Calculated properties

compound  space group  system  lab value  theory  remark  result
NbWSi4  C2/m  (100) surface, 12.0 Å film  -  r2SCAN  -  average DOS within approximately ±0.2 eV of the Fermi level 0.457 states/eV per atom
CdZnSn<sub>2</sub>O<sub>6</sub>  R3  -  -  PBEsol  doubtful  hole effective mass (harmonic mean over directions) 2.726 mₑ
rutile tungsten dioxide  -  -  WO2 (P21/c): volume = 11.09 Å³/atom (diffraction)  PBEsol  -  mean atomic volume 11 Å³/atom
SiO2  Pna21  -  SiO2 (P3221): optical gap = 8.5 eV (the onset of absorption, not the exciton's peak, at 80 K, by optical absorption, on a single crystal)  r2SCAN  -  calculated band gap E<sub>g</sub> 6.4 eV
Mg3Zn2O5  C2/m  (100) surface, 17.5 Å film  -  PBE+D3(BJ)  doubtful: it includes the strain energy of another functional's geometry  surface energy γ 3.0 J/m2
GaAlS<sub>3</sub>  C2/m  (0 0 1) face, slab thickness = 20.6 Å  -  PBE  -  valence band maximum below the vacuum level 6.5 eV
Al<sub>2</sub>PAs  P-4m2  neutral phosphorus antisite on the arsenic site, 32-atom supercell, referenced to the pure elements  -  WC  doubtful: it includes the strain energy of another functional's geometry  ΔE<sub>f</sub> -0.2 eV
Zr2N2O  Pnma  (001) surface, 8.4 Å film  -  PBEsol  -  mean nearest-neighbour distance 2.036 angstrom; geometric slab thickness excluding atomic radii 7.692 angstrom; shortest interatomic distance 1.911 angstrom
InGa<sub>3</sub>AlP<sub>5</sub>  R3m  neutral vacant gallium site (site 1 of 3), 40-atom supercell, referenced to the pure elements  -  PET-OMat-S (machine-learned potential)  -  ΔE<sub>f</sub> 4.0 eV
CdZnS<sub>2</sub>  P-4m2  -  -  mBJ  -  calculated largest eigenvalue gap in the neighborhood of the Fermi level 3.036 eV; calculated E<sub>LUMO</sub> − E<sub>HOMO</sub> 3.036 eV
zinc-blende indium(III) antimonide  F-43m  neutral indium antisite on the antimony site, antimony-rich, 32 atoms/cell  -  PBEsol  -  ΔE<sub>f</sub> 1.6 eV
InGaAl2N4  Cm  (010) surface, 8.1 Å film  -  r2SCAN  -  mean nearest-neighbour distance 1.888 angstrom; geometric slab thickness excluding atomic radii 6.822 angstrom; shortest interatomic distance 1.788 angstrom
IrSn<sub>2</sub>  Fm-3m  -  volume = 21.22 Å³/atom (diffraction)  PBEsol  -  mean atomic volume 21 Å³/atom
ZnSiAsSb  R3m  -  -  PBEsol  -  average DOS within approximately ±0.4 eV of the Fermi level 0.088 states/eV per atom
GaAlNP  P3m1  neutral aluminum antisite on the gallium site, 36-atom simulation cell  -  PBE  -  average displacement of first-nearest-neighbor atoms away from the defect site -0.066 angstrom; maximum host-atom displacement 0.074 angstrom
GaAl<sub>5</sub>P<sub>6</sub>  C222  neutral phosphorus self-interstitial, 24-atom simulation cell  -  HSE06  doubtful  calculated largest eigenvalue gap in the neighborhood of the Fermi level 0.366 eV; cell spin magnetic moment 0.498 μ_B; largest on-site spin moment 0.082 μ_B
Hf<sub>3</sub>ZrN<sub>4</sub>  Pmmm  carbon substitutional on nitrogen (site 1 of 3), with 25% carbon  -  PBEsol  -  average DOS within approximately ±0.4 eV of the Fermi level 0.276 states/eV per atom
Hf<sub>3</sub>VSe<sub>8</sub>  -  isolated sheet  -  PBE  doubtful  average DOS within approximately ±0.4 eV of the Fermi level 0.433 states/eV per atom
BiTaTe<sub>4</sub>  Pmn2<sub>1</sub>  -  -  PBE  doubtful: it includes the strain energy of another functional's geometry  ΔH<sub>f</sub> -0.2 eV/atom
Heusler LuAu<sub>2</sub>In  -  -  -  PBEsol  -  ΔH<sub>f</sub> -0.7 eV/atom
ruthenium metal  -  thin (0001)-oriented layer, ~9 Å thick, outermost Ru replaced by Ni  -  PBE  -  mean nearest-neighbour distance 2.534 angstrom; thickness d from the bottommost to the topmost atom 6.033 angstrom; first-neighbor distance from a substitutional site to the film's host atoms 2.534 angstrom
CuPt-ordered In<sub>2</sub>AsSb  -  (11-20) face, slab thickness = 4.5 Å  -  PBEsol  -  valence band maximum below the vacuum level 5.0 eV
Si<sub>2</sub>ZrTiO<sub>8</sub>  Pmm2  -  -  vdW-DF-cx  -  ΔH<sub>f</sub> -3.1 eV/atom
Zn<sub>2</sub>HfSnO<sub>6</sub>  R3  silver substitutional on zinc (site 1 of 2), 1/8 substitution  -  PBE  -  a-axis lattice constant 5.365 angstrom; c 14.42 angstrom; average distance from the impurity site to the 3 nearest atoms 2.233 angstrom; atomic volume change ΔΩ/Ω<sub>0</sub> 1.014 %